compound; symmetry; case; theory; remark; highest Γ-point phonon frequency [cm-1]; expt.
V4CrFe; P4/mmm; (001) in-plane biaxial strain of -1%; PET-OMAD-S (machine-learned potential); without LO-TO splitting; 333; -
Li2ScBS4; I-4; fixed Li2AlBS4 cell; r²SCAN; without LO-TO splitting; 631; -
Ti3AlC; Pm-3m; ε = +2.25% along [110], all other strain components zero; GGA-PBEsol; without LO-TO splitting; 706; -
Pb2MnTeO6; Fm-3m; fixed Ba2MnTeO6 cell; PET-OMat-S (machine-learned potential); without LO-TO splitting; 637; -
KRbTl2O2; Cm; -0.8% biaxial strain in the (010) plane; r²SCAN; without LO-TO splitting; 374; -
rock-salt InN; -; uniaxial [111] strain of -0.5%; r²SCAN; without LO-TO splitting; 286; InN (F-43m): highest zone-centre phonon 457 cm⁻¹ (film, Raman scattering)
Ba2SeH2; I4/mmm; -; PET-OMat-S+D3(BJ) (machine-learned potential); without LO-TO splitting; 845; -
NbCrCo; Imma; at 12 GPa; HSE06; without LO-TO splitting; 358; -
MgCdPd3Si; R3m; -; MACE-MPA-0 (machine-learned potential); without LO-TO splitting; 330; -
CoMn3Ni4; P4/mmm; -; MACE-MPA-0 (machine-learned potential); "not the ground state; without LO-TO splitting"; 246; -
SrMgLaIn; P4mm; -; HSE06; without LO-TO splitting; 178; -
RbAcSe2; P63/mmc; -; GGA-PBEsol; without LO-TO splitting; 166; -
InGa3P3Sb; R3m; fixed InAl3P3Sb cell; PET-OMAD-S (machine-learned potential); without LO-TO splitting; 349; -
ZnSnS2; C2/m; -; r²SCAN; without LO-TO splitting; 266; -
In2Al3P2Sb3; R3m; at 0.5 GPa; GGA-PBEsol; without LO-TO splitting; 427; -
BaCuAl6; P4/mmm; -; SOGGA; without LO-TO splitting; 396; -
InSbO3; R3m; at 1.5 GPa; SG4; without LO-TO splitting; 682; -
YTi2InC; P4/mmm; -; HSE06; without LO-TO splitting; 615; -
rock-salt TiC; Fm-3m; uniaxial [111] strain of +2%; HISS; without LO-TO splitting; 524; -
ZrCu2Si2; I4/mmm; -; PET-OMat-S (machine-learned potential); without LO-TO splitting; 509; -
LaHfN2; R-3m; -; GGA-PBEsol; without LO-TO splitting; 565; -
ZrTaMo2Ge2; P4mm; -; GGA-PBEsol; without LO-TO splitting; 270; -
zinc-blende ZnSe; -; uniaxial [110] strain of +0.5%; GGA-PBEsol; without LO-TO splitting; 210; unstrained ZnSe (zinc blende, F-43m): highest zone-centre phonon 205 cm⁻¹ (powder, 300 K, Raman scattering)
V2IrC; R3m; uniaxial [11-20] strain of +0.5%; GGA-PBEsol; without LO-TO splitting; 757; -